rVV10 gives rock-salt europium telluride (remark: without LO-TO splitting) a highest optical phonon frequency at Γ of 114 cm-1. Measurements on EuTe (Fm-3m) find a highest zone-centre phonon of 110 cm⁻¹ (at 5 K, by far-infrared transmission, on a film).
MS2 predicts that NaCl-type sodium iodide (remark: without LO-TO splitting) has a highest optical phonon frequency at Γ of 112 cm-1. In experiments on NaI (Fm-3m), the highest zone-centre phonon is 115 cm⁻¹ (film, far-infrared transmission).
r²SCAN+rVV10 predicts that 1T-zirconium diselenide (remark: without LO-TO splitting) has a highest optical phonon frequency at Γ of 251 cm-1.
SCAN gives xenotime-type scandium phosphate (remark: without LO-TO splitting) a highest optical phonon frequency at Γ of 1085 cm-1.
r²SCAN+rVV10 predicts that KF [Fm-3m] (remark: without LO-TO splitting) has a highest optical phonon frequency at Γ of 204 cm-1. When KF (Fm-3m) is measured, the highest zone-centre phonon is 185.8 cm⁻¹.
r²SCAN+D3 gives tetragonal bismuth oxide bromide [No. 129] (remark: without LO-TO splitting) a highest optical phonon frequency at Γ of 474 cm-1.
DFT-r2SCAN gives rock-salt calcium selenide [No. 225] (remark: without LO-TO splitting) a highest optical phonon frequency at Γ of 179 cm-1. As measured, CaSe (Fm-3m) has a highest zone-centre phonon of 168 cm⁻¹ (single crystal, infrared reflection).
optB86b-vdW predicts that titanium aluminum carbide 312 [No. 194] (remark: without LO-TO splitting) has a highest optical phonon frequency at Γ of 665 cm-1. Experiment gives it a highest zone-centre phonon of 663 cm⁻¹ (by Raman scattering).
DFT-HSE06 gives cadmium silicon phosphide [No. 122] (remark: without LO-TO splitting) a highest optical phonon frequency at Γ of 489 cm-1.
r²SCAN+U predicts that perovskite TiYO₃ (remark: without LO-TO splitting) has a highest optical phonon frequency at Γ of 643 cm-1. When it is measured, the highest zone-centre phonon is 650 cm⁻¹ (single crystal, 80 K, polarized Raman scattering).
optB86b-vdW predicts that B2 cesium iodide (remark: without LO-TO splitting) has a highest optical phonon frequency at Γ of 64 cm-1. Experiment gives it a highest zone-centre phonon of 63.7 cm⁻¹ (give or take 1.7).
revPBE gives cubic BAs [F-43m] (remark: without LO-TO splitting) a highest optical phonon frequency at Γ of 672 cm-1. Experiment gives BAs (F-43m) a highest zone-centre phonon of 697.7 cm⁻¹ (zinc blende, single crystal, Raman spectroscopy).
DFT-PBEsol gives wolframite nickel tungstate (remark: without LO-TO splitting) a highest optical phonon frequency at Γ of 823 cm-1. When it is measured, the highest zone-centre phonon is 891 cm⁻¹ (wolframite, monoclinic, powder, Raman).
AM05 predicts that LiV3O8 [P21/m] (remark: without LO-TO splitting) has a highest optical phonon frequency at Γ of 1042 cm-1.
rVV10 gives wolframite-type MgWO4 [P2/c] (remark: without LO-TO splitting) a highest optical phonon frequency at Γ of 878 cm-1. Experiment gives it a highest zone-centre phonon of 917 cm⁻¹ (Raman spectroscopy).
r²SCAN0 predicts that LaVO4 [P21/c] (remark: without LO-TO splitting) has a highest optical phonon frequency at Γ of 939 cm-1. In experiments on it, the highest zone-centre phonon is 881 cm⁻¹ (monazite, infrared).